RbCu3O2 [P-3m1] | r²SCAN | V/N: 19 Å3/atom
calcium plumbate [Pbam, orthorhombic] | r²SCAN+rVV10 | V/N: 14 Å3/atom; vs experiment: volume = 13.73 Å³/atom (diffraction)
Ba2Y2Zn8O13 [P1, triclinic] | r²SCAN | V/N: 14 Å3/atom
La2SnO [Cmcm, orthorhombic] | r²SCAN | V/N: 28 Å3/atom
LiHf3S6 [P-3m1, trigonal] | r²SCAN+rVV10 | V/N: 20 Å3/atom
CdZnSn2As4 [I-4, tetragonal] | HSE06+D3 | V/N: 26 Å3/atom
PdSnAs [P21/c, monoclinic] | r²SCAN+rVV10 | V/N: 20 Å3/atom
Na4SnSe4 [P-421c, tetragonal] | r²SCAN+rVV10 | V/N: 26 Å3/atom
Mn3(SeO3)4 [P-1, triclinic] | r²SCAN+U+rVV10 | V/N: 14 Å3/atom
L21 ScCo2Sn | r²SCAN | V/N: 15 Å3/atom; vs experiment: volume = 14.81 Å³/atom (diffraction)
V3C [P6322] | r²SCAN | V/N: 12 Å3/atom
Li4Ti5V3O16 [Cm, monoclinic] | r²SCAN+U | V/N: 10 Å3/atom
Ta3AlC [Cmcm, orthorhombic] | PBEsol | V/N: 15 Å3/atom
Ga4V2O9 [C2/c, monoclinic] | r²SCAN+U | V/N: 10 Å3/atom
PbAl2Br8 [C2/m, monoclinic] | r²SCAN+rVV10 | V/N: 34 Å3/atom
zircon-type LuPO4 [I41/amd] | HSEsol | V/N: 11 Å3/atom; vs experiment: volume = 11.44 Å³/atom (298 K, diffraction)
MgHg2S3 [Imm2, orthorhombic] | r²SCAN+rVV10 | V/N: 24 Å3/atom
Ti5Ga3O [P63/mcm, hexagonal] | PBEsol | V/N: 14 Å3/atom
Sc3AlO6 [Cmc21, orthorhombic] | r²SCAN | V/N: 11 Å3/atom
Mg3ZnO4 [I4/mmm, tetragonal] | r²SCAN+rVV10 | V/N: 9 Å3/atom
Li4InSbO6 [C2, monoclinic] | r²SCAN | V/N: 10 Å3/atom
Cs2KTa(O2)4 [I-42m] | r²SCAN | V/N: 18 Å3/atom
HfCrSi [Pnma, orthorhombic] | LDA | V/N: 14 Å3/atom
Hf2NbMn3 [P21/m, monoclinic] | r²SCAN | V/N: 15 Å3/atom
chalcopyrite AgAlSe2 [I-42d] | r²SCAN | V/N: 25 Å3/atom; vs experiment: volume = 23.83 Å³/atom (diffraction)
BiZrO4 [P-1, triclinic] | r²SCAN+rVV10 | V/N: 13 Å3/atom
In4AsP3 [I-42m, tetragonal] | r²SCAN+rVV10 | V/N: 26 Å3/atom
AgMgGaSe3 [Cm, monoclinic] | r²SCAN+rVV10 | V/N: 25 Å3/atom
beta-germanium nitride | PBEsol | V/N: 12 Å3/atom
Th2S3-type titanium(III) oxide | r²SCAN | V/N: 9 Å3/atom; vs experiment: Ti2O3 (R-3c): volume = 10.53 Å³/atom (diffraction)
Ba3AlAs3 [Cmce, orthorhombic] | r²SCAN+rVV10 | V/N: 32 Å3/atom; vs experiment: volume = 32.33 Å³/atom (200 K, diffraction)
Sc3Cu2Ga [P-3m1, trigonal] | r²SCAN | V/N: 18 Å3/atom